BaVAs₂O₈ in C2/m, no. 12 (pressurized to 5 GPa) was studied in DFT-PBEsol, where its net magnetic moment equals 0.08 μB/atom.
2H-YCuO₂ was studied in LDA (VWN) (remark: doubtful), where its hole mass (harmonic mean over directions) equals 1.656 m_e.
When AgNbO3 (Pbcm) is measured, the band gap is 2.8 eV (polycrystal, UV-vis absorption). Within RS-DDH, AgNbO3 in C2/m is found to have a computed smallest direct gap of 3.244 eV.
LaIrPb₂ in Cmcm, no. 63 was studied in r2SCAN+SOC (remark: doubtful: it includes the strain energy of another functional's geometry), where its formation energy equals -0.42 eV/atom.
Within DFT (r2SCAN), discandium carbide in P3̄m1, no. 164 (pressurized to 8 GPa) is found to have a computed band gap of 0.00 eV.
Within BEEF-vdW, TaWV₂S₈ in Pmm2, no. 25 (moments aligned ferromagnetically) is found to have a net magnetic moment of 0.15 μB/atom.
Zr₄ZnSnC₂ in P6̄m2, no. 187 (same cell size and shape as Ta₄ZnSnC₂) was studied in DFT (r2SCAN), where its mean distance to the nearest neighbour equals 2.377 Å and its mean distance from the Zr site to its 3 nearest neighbours equals 2.220 Å.
A sheet of In2SeS was studied in LDA+SOC, where its mean electron effective mass equals 0.19 m_e.
Within HSE03, Sr₃NiAs₂O₉ in P3̄m1, no. 164 is found to have a net magnetic moment of 0.13 μB/atom.
TaCo₃ in I4/mmm, no. 139 (same cell size and shape as TaIr₃) was studied in HSEsol (remark: doubtful: the cell isn't fully relaxed), where its net magnetic moment equals 0.86 μB/atom.
Within DFT (r2SCAN), SrCuMnGe2 in I-4m2 is found to have an elastic constant C13 of 44.96 GPa, an elastic constant C33 of 127.0 GPa, an elastic constant C44 of 55.08 GPa, a largest spin moment on one atom of 3.910 μB, an orbital moment of the most magnetic element of 0.012 μB and a Poisson's ratio (Hill average) of 0.221.
Within DFT (r2SCAN), rocksaline MgWN₂ is found to have a volume of 9.7 Å³/atom.